[r2SCAN meta-GGA] Ni4As3Bi in Pmm2, [100] axis strained uniaxially by -1%: density of states within about 0.2 eV of the Fermi energy = 0.562 states/eV per atom
[SevenNet-l3i5 (machine-learned potential)] PbSnO2Se in I4mm (remark: doubtful: it relaxed to a cell whose proportions differ from the given one's by over 8%): lowest optical-branch frequency at the BZ center (negative for an imaginary mode) = -71.87 1/cm
[DFT-LDA] Si2CGe in P3m1, [0001] axis strained uniaxially by -2.4% (remark: without LO-TO splitting): top zone-centre optical mode = 757 1/cm
[PET-OMat-S (machine-learned potential)] GeS, sheet: average in-plane Young's modulus Y2D = 22.09 N/m
[r²SCAN+rVV10] wurtzite BP in P63mc: calculated electronic band gap = 1.14 eV [lab value: BP (zinc blende, F-43m): band gap = 2.0 eV]
[GFN1-xTB (tight binding)] ordered In0.6Ga0.4P in R3m, [11-20] axis strained uniaxially by +1.5%: strain energy Es = 1.370 meV/atom, σ_uniaxial (tensile > 0) = 1.189 GPa
[PBE+D3(BJ)] SbVSe4 in P3m1: total magnetic moment per atom = 0.18 μB per atom
[DFT (PBE)] ordered Ge0.2Si0.8C in R3m, with the lattice vectors of SnSi4C5: calculated electronic band gap = 1.78 eV
[PET-MAD-S 1.6 (machine-learned potential)] Ru, biaxially strained by +1.5% in the (0001) plane: volume = 13.8 Å^3/atom [lab value: unstrained Ru (P63/mmc): volume = 13.57 Å³/atom (diffraction)]
[DFT (PBEsol)] La2ScAlO6 in I4/m, biaxially strained by +3% in the (001) plane: strain energy Es = 18.97 meV/atom, direction-averaged in-plane stress σip (positive for tension) = 8.287 GPa
[rigid-ion Morse (force field)] MgZnAl4O8 in F-43m, biaxially strained by +1.2% in the (001) plane: strain energy Es = 1.750 meV/atom, direction-averaged in-plane stress σip (positive for tension) = 2.462 GPa
[DFT (PBE)] ordered Sn0.25Si0.75 in P-4m2, under uniaxial strain of +2.25% in the [110] direction, other dimensions fixed (remark: without LO-TO splitting): top zone-centre optical mode = 428 1/cm
[r2SCAN meta-GGA] CrMoO6, sheet, isotropic in-plane strain of +1% (remark: doubtful): IP = 9.16 eV
[SevenNet-l3i5 (machine-learned potential)] Cu2InAlSe4 in P-3m1: lowest optical-branch frequency at the BZ center (negative for an imaginary mode) = 13.89 1/cm
[DFT (PBE)] LiBeSb in P63/mmc: volume = 19.6 Å^3/atom [lab value: LiBeSb (P63mc): volume = 16.78 Å³/atom (diffraction)]
[GFN1-xTB (tight binding)] InGa2AlP4 in Cm, shear strain of +3% between the [010] and [001] directions: strain energy Es = 2.276 meV/atom, shear stress τ = 1.066 GPa
[DFT (PBEsol)] KCu2TaSe4 in Ama2, biaxially strained by +2% in the (010) plane: calculated direct band gap = 1.697 eV
[optB86b-vdW] RuFeAl2 in P4/mmm, at p = 2 GPa (remark: doubtful): largest on-site spin moment = 0.788 μ_B
[PBE+D3(BJ)] NaH4N3C3O4 in P-1, [001] axis strained uniaxially by -1%: strain energy Es = 0.301 meV/atom, σ_uniaxial (tensile > 0) = -0.840 GPa
[DFT (PBEsol)] LiBiTi2O6 in R3, +2% biaxial strain in the (0001) plane: electron band mass = 0.88 m_e
[DFT (PBE)] ordered Sn0.25Ge0.75 in P3m1: lattice parameter along the a axis = 4.219 Å, c-axis length = 6.972 Å, mass density = 5.199 g/cc, mean nearest-neighbor separation = 2.551 Å
[rVV10] ZrSn3Se8 in P-3m1: lattice parameter along the a axis = 3.901 Å, c-axis length = 24.44 Å, mass density = 5.564 g/cc, mean nearest-neighbor separation = 2.766 Å
[DFT (PBE)] HfZr2C3 in P-3m1, with the lattice vectors of HfTa2C3: density of states within about 0.2 eV of the Fermi energy = 0.138 states/eV per atom, unscreened plasma energy averaged over polarisation directions = 3.356 eV, ωp (basal plane) = 3.331 eV, c-axis Drude plasma frequency = 3.406 eV, ⟨ρλ⟩ (orientational average) = 29.20 10⁻¹⁶ Ω m², resistivity–mean free path product in the basal plane = 29.73 10⁻¹⁶ Ω m²
[r2SCAN meta-GGA] BaFeO3 in P63/mmc: total magnetic moment per atom = 0.40 μB per atom [lab value: BaFeO3 (cubic perovskite, Pm-3m): saturation moment per atom = 0.7 μB (powder, in a saturating field, magnetisation)]
[DFT (PBEsol)] ordered Ga0.25Al0.75N in Pm, under uniaxial strain of +3.6% in the [100] direction, other dimensions fixed: calculated electronic band gap = 3.10 eV [lab value: Ga0.25Al0.75N (alloy, wurtzite, P63mc): band gap = 5.25 eV (film, 300 K, deep-UV photoluminescence)]
[DFT (PBEsol)] MnTe in P63/mmc, biaxially strained by -1% in the (0001) plane (remark: doubtful): density of states within about 0.2 eV of the Fermi energy = 0.409 states/eV per atom
[DFT (PBEsol)] Ti3Mo3Si5 in Cm: distance from molybdenum to the closest atom in its first coordination shell = 2.346 Å, longest Mo–neighbour distance in the first coordination sphere = 2.602 Å
[PBE0@PBE] BaPbZr2O6 in Cm: calculated direct band gap = 6.044 eV
[r2SCAN meta-GGA] Sr2Fe2O5 in Ima2, spin-unpolarized: density of states within about 0.4 eV of the Fermi energy = 0.869 states/eV per atom
[DFT (PBEsol)] ScInO3 in R3c, biaxially strained by +2.4% in the (0001) plane: direction-averaged in-plane stress σip (positive for tension) = 7.556 GPa
[PBEsol+U] MnNiTi2O6 in R3, shear strain of +1.12% between the [11-20] and [0001] directions: calculated electronic band gap = 1.85 eV
[PBE+D3(BJ)] BiScSTe2 in R3m: ΔHf = -0.89 eV atom⁻¹